DFT results

1. tetragonal BaMg2LaNi (P4/mmm): r²SCAN enthalpy of formation -0.12 eV/atom
2. monoclinic ordered Mg0.5Cd0.25Zn0.25Te (C2): HSE enthalpy of formation -0.81 eV/atom
3. rhombohedral VHfCN (R3m): rev-vdW-DF2 (remark: doubtful: it includes the strain energy of another functional's geometry) enthalpy of formation -1.24 eV/atom
4. rhombohedral Cu2ScInO4 (R-3m): SevenNet-l3i5 (machine-learned potential) enthalpy of formation -1.76 eV/atom
5. tetragonal ordered Ge0.5Si2Sn0.5C2 (I-4): PET-OMat-S (machine-learned potential) enthalpy of formation 0.17 eV/atom
6. monoclinic ordered Ba0.5Ca0.5IrO4 (C2): GGA-PBEsol enthalpy of formation -1.49 eV/atom
7. orthorhombic ordered Ba0.25Ca0.75O (Cmmm): GGA-PBEsol enthalpy of formation -2.86 eV/atom
8. Ta3Ti3Ir2 (R32): PBEsol+SOC (remark: doubtful: it includes the strain energy of another functional's geometry) enthalpy of formation -0.57 eV/atom
9. trigonal TiSn2Pt2S10 (P3m1): r²SCAN+rVV10 enthalpy of formation -0.74 eV/atom
10. cubic Au2Si (Fm-3m): SCAN enthalpy of formation -0.10 eV/atom
11. orthorhombic Rh6CoPt (Cmmm): HSE (remark: doubtful) enthalpy of formation -0.08 eV/atom
12. cubic Ca6AlFeO2 (Fm-3m): r²SCAN enthalpy of formation -1.13 eV/atom
13. tetragonal zinc tin trioxide (P4/mbm): MACE-MPA-0 (machine-learned potential) enthalpy of formation -1.36 eV/atom
14. monoclinic SbAlPAs (Cm): r²SCAN enthalpy of formation -0.14 eV/atom
15. tetragonal Sc4PSe3 (I4/mmm): AM05 enthalpy of formation -1.71 eV/atom
16. cubic Cr3Ga (Pm-3n): rSCAN (remark: doubtful: it includes the strain energy of another functional's geometry) enthalpy of formation 0.14 eV/atom; vs experiment: formation enthalpy -47.1 kJ/mol (give or take 0.019, by high-temperature direct synthesis calorimetry)
17. tetragonal Ti4Fe (I4/m): GGA-PBEsol enthalpy of formation -0.17 eV/atom
18. tetragonal TiFePt2 (I4/mmm): PET-OMat-S (machine-learned potential) enthalpy of formation -0.68 eV/atom
19. cubic HfPdNiGa (F-43m): optB88-vdW (remark: doubtful: it includes the strain energy of another functional's geometry) enthalpy of formation -0.60 eV/atom
20. tetragonal Ti8Fe6IrRh (I4/mmm): OFR2 (remark: doubtful: it includes the strain energy of another functional's geometry) enthalpy of formation -0.52 eV/atom
21. tetragonal Rh3Ni5 (I-4m2): GGA-PBEsol enthalpy of formation 0.04 eV/atom
22. monoclinic HgPbZn2Te4 (C2/m): DFT-LDA (remark: doubtful: it includes the strain energy of another functional's geometry) enthalpy of formation -0.16 eV/atom
23. orthorhombic ordered Ga0.5In0.5P0.5As0.5 (Ima2): MACE-MPA-0 (machine-learned potential) enthalpy of formation -0.29 eV/atom
24. monoclinic Zr2PtPd (P2_1/m): r²SCAN enthalpy of formation -0.98 eV/atom